{"compound": "rhombohedral SnCsP", "space_group": "R3m", "method": "DFT-PBEsol", "electron band mass [m₀]": 0.31}
{"compound": "hexagonal Co₂Cr", "space_group": "P6₃/mmc", "method": "vdW-DF2", "remark": "without LO-TO splitting", "highest-frequency Γ mode without LO–TO splitting [cm⁻¹]": 315}
{"compound": "tetragonal Ag₂Si", "space_group": "P4/nmm", "method": "LDA+SOC", "calculated band gap [eV]": 0.00}
{"compound": "trigonal Sc₂C", "space_group": "P-3m1", "method": "DFT (LDA)", "wavenumber of the lowest-lying optical phonon at the Brillouin zone centre (negative if imaginary) [cm⁻¹]": 216.7}
{"compound": "ZrGeO4", "space_group": "I41/a", "system": "-1.6% biaxial strain in the (100) plane", "experiment": "unstrained ZrGeO4 (I41/a): highest zone-centre phonon = 802 cm⁻¹ (powder, Raman spectroscopy)", "method": "rigid-ion Morse (force field)", "remark": "without LO-TO splitting", "highest-frequency Γ mode without LO–TO splitting [cm⁻¹]": 925}
{"compound": "trigonal Al₈LaSc₃", "space_group": "P3m1", "method": "DFT-HSE06", "electronic density of states near the Fermi level (within about 0.4 eV) [states/eV per atom]": 0.480}
{"compound": "trigonal VInCaF₆", "space_group": "P312", "system": "uniaxial [0001] strain of -1.5%", "method": "DFT-PBEsol", "magnetization M [μB per atom]": 0.22}
{"compound": "MnVF6", "space_group": "R-3", "method": "DFT-r2SCAN", "ρ [g/cm^3]": 3.651, "mean nearest-neighbour distance [Å]": 1.890}
{"compound": "tetragonal AuTa₄", "space_group": "I4/m", "system": "+2% biaxial strain parallel to (110), zero out-of-plane strain", "method": "DFT-HSE06", "electronic density of states near the Fermi level (within about 0.2 eV) [states/eV per atom]": 0.706, "strain energy per atom [meV/atom]": 19.15, "average of the two in-plane principal stresses (tension taken as positive) [GPa]": 8.147}
{"compound": "antiperovskite Mn4N", "space_group": "Pm-3m", "system": "at 6 GPa", "experiment": "Mn4N (Pm-3m) at ambient pressure: ordered moment = 3.9 μB (for Mn, corner Mn site)", "method": "PBEsol+SOC", "electronic density of states near the Fermi level (within about 0.2 eV) [states/eV per atom]": 1.350, "maximum atom-resolved spin moment [Bohr magnetons]": 3.483, "highest atom-resolved orbital moment m_L in absolute value [Bohr magnetons]": 0.004}
{"compound": "CoIrNi4Cu2", "space_group": "I4/mmm", "method": "DFT-PBEsol", "magnetization M [μB per atom]": 0.50}
{"compound": "orthorhombic AuRhCo₂Ba₂B₄", "space_group": "C222", "method": "PET-OMat-S (machine-learned potential)", "ΔH_f [eV per atom]": -0.13}
{"compound": "cubic In₄PdNi₃", "space_group": "Im-3m", "method": "r2SCAN+rVV10", "calculated band gap [eV]": 0.00}
{"compound": "orthorhombic Ag₂Ta", "space_group": "Cmcm", "method": "DFT-r2SCAN", "compression modulus [GPa]": 151}
{"compound": "Sc3MnIn2", "space_group": "P4/mmm", "method": "MACE-MPA-0 (machine-learned potential)", "elastic modulus C44 [GPa]": 51.17, "Poisson's ratio (Voigt–Reuss–Hill average)": 0.216, "polycrystalline longitudinal elastic wave velocity v_l [km s⁻¹]": 4.245, "transverse sound velocity v_t of the polycrystalline aggregate [km s⁻¹]": 2.556, "θ_D from the mean sound velocity [K]": 305.1}
{"compound": "trigonal MgRaPH", "space_group": "P3m1", "system": "ε_biax = +1% in the (0001) plane", "method": "DFT-r2SCAN", "wavenumber of the lowest-lying optical phonon at the Brillouin zone centre (negative if imaginary) [cm⁻¹]": 119.5, "mean clamped-ion dielectric constant": 6.705, "directionally averaged long-wavelength refractive index": 2.589, "optical anisotropy Δn (n_e − n_o)": -0.085}
{"compound": "orthorhombic Mn₂Fr₂BrCl₅", "space_group": "Amm2", "system": "uniaxial [100] strain of +2.4%", "method": "DFT-HSE06", "remark": "not the ground state", "wavenumber of the lowest-lying optical phonon at the Brillouin zone centre (negative if imaginary) [cm⁻¹]": 14.67}
{"compound": "tetragonal AgBa₂AsO₆", "space_group": "I4/m", "method": "DFT-HSE06", "ρ [g/cm^3]": 6.783, "mean nearest-neighbour distance [Å]": 2.048, "lattice parameter along the a axis [Å]": 5.483, "lattice constant c [Å]": 9.014, "average As-site bond length (6 nearest neighbors) [Å]": 1.864}
{"compound": "cubic Ir₃RuSr₈", "space_group": "Pm-3m", "system": "uniaxial [111] strain of +1%", "method": "DFT-HSE06", "calculated band gap [eV]": 0.00}
{"compound": "monoclinic SnSc₂SeS₃", "space_group": "Cm", "method": "DFT-r2SCAN", "average distance d_avg from Se to the 4 nearest atoms [Å]": 2.834, "average distance d_avg from S to the 4 nearest atoms [Å]": 2.669}
{"compound": "trigonal MoTiSe₃Te", "space_group": "P3m1", "method": "rev-vdW-DF2", "ΔH_f [eV per atom]": -0.72}
{"compound": "AlGe", "space_group": "Cmc21", "method": "DFT (LDA)", "mean atomic volume [A^3/atom]": 20.8}
{"compound": "rhombohedral Ga₂NP", "space_group": "R3m", "system": "ε_biax = +3% in the (0001) plane", "method": "BEEF-vdW", "mean atomic volume [A^3/atom]": 17.1}
{"compound": "cubic perovskite SrSiO₃", "system": "at 10 gigapascals", "method": "r2SCAN+D4", "calculated band gap [eV]": 4.50}